As measured, unstrained MnCo2Sn (Fm-3m) has a volume of 13.57 Å³/atom (diffraction). MnCo$_{2}$Sn (No. 225) (ε$_{biax}$ = +1.5% in the (001) plane) was studied in PET-OMat-S (machine-learned potential), where its cell volume per atom equals 13.6 Å³/atom.
InBiO2 (P63/mmc) (-3.6% biaxial strain in the (11-20) plane) was studied in PET-OMat-S (machine-learned potential), where its cell volume per atom equals 16.8 Å³/atom.
Within r2SCAN, Ba$_{2}$Ra$_{4}$As$_{3}$I$_{3}$ (No. 2) is found to have a cell volume per atom of 44.9 Å³/atom.
Within PBEsol, ZrNbC2 (R-3m) is found to have a cell volume per atom of 11.8 Å³/atom.
CsAgPo (No. 129) (ε$_{biax}$ = +1% in the (001) plane) was studied in HSE06, where its cell volume per atom equals 39.2 Å³/atom.
Within PET-OMat-S (machine-learned potential), Ti$_{4}$ZrRh (No. 123) is found to have a cell volume per atom of 17.4 Å³/atom.
Within r2SCAN+D3(BJ)-ATM, In$_{3}$Ga$_{3}$Sb$_{2}$As$_{4}$ (No. 8) is found to have a cell volume per atom of 27.2 Å³/atom.
Measurements on unstrained Pd (Fm-3m) find a volume of 14.71 Å³/atom (diffraction). palladium (No. 225) (ε$_{biax}$ = -0.8% in the (110) plane) was studied in PET-OMat-S (machine-learned potential), where its cell volume per atom equals 15.2 Å³/atom.
In the lab, unstrained CdTe (F-43m) shows a volume of 34.01 Å³/atom (diffraction). Within LDA, cinnabar cadmium telluride (No. 152) (ε$_{biax}$ = +2.4% in the (10-10) plane) is found to have a cell volume per atom of 30.5 Å³/atom.
NiAgZn$_{5}$ (No. 123) was studied in MACE-MPA-0 (machine-learned potential), where its cell volume per atom equals 15.4 Å³/atom.
Within PBEsol, BeZn$_{2}$Se$_{2}$Te (No. 156) is found to have a cell volume per atom of 22.2 Å³/atom.
GeSi$_{2}$ (No. 164) (P = 1.5 GPa) was studied in optB88-vdW, where its cell volume per atom equals 21.2 Å³/atom.
Within r2SCAN+SOC, Nb$_{2}$W$_{3}$Ta$_{4}$ (No. 164) is found to have a cell volume per atom of 17.2 Å³/atom.
BaCrNiAs2 (I-4m2) (at 12 GPa) was studied in SevenNet-l3i5 (machine-learned potential) (remark: doubtful: it relaxed to a cell whose proportions differ from the given one's by over 8%), where its cell volume per atom equals 18.0 Å³/atom.
CaZn$_{2}$PBr$_{3}$ (No. 6) was studied in r2SCAN, where its cell volume per atom equals 27.8 Å³/atom.
Sc2YN3 (Immm) was studied in r2SCAN, where its cell volume per atom equals 12.6 Å³/atom.
Within PBEsol, NaSrInF$_{6}$ (No. 149) (P = 5 GPa) is found to have a cell volume per atom of 14.6 Å³/atom.
Within HSE06+D3(BJ), Ti$_{2}$TaS$_{5}$Se (No. 156) (P = 1.5 GPa) is found to have a cell volume per atom of 17.7 Å³/atom.
V$_{6}$PtAl (No. 200) was studied in PET-MAD-S 1.6 (machine-learned potential), where its cell volume per atom equals 13.7 Å³/atom.
Within PET-OMAD-S (machine-learned potential), Mg2CuSi2 (P4/mbm) is found to have a cell volume per atom of 16.2 Å³/atom.
Experimentally, CrCoPt2 (P4/mmm) has a volume of 13.66 Å³/atom (diffraction). CrCoPt$_{2}$ (No. 123) was studied in PBEsol (remark: doubtful), where its cell volume per atom equals 13.2 Å³/atom.
Ru$_{3}$RhSn$_{8}$ (No. 89) was studied in HSE06, where its cell volume per atom equals 19.3 Å³/atom.
CsLiS (P-6m2) was studied in PBEsol, where its cell volume per atom equals 26.4 Å³/atom.
LaY$_{2}$LuO$_{6}$ (No. 156) (ε$_{biax}$ = -1.5% in the (0001) plane) was studied in vdW-DF2 (remark: doubtful: the cell isn't fully relaxed), where its cell volume per atom equals 14.8 Å³/atom.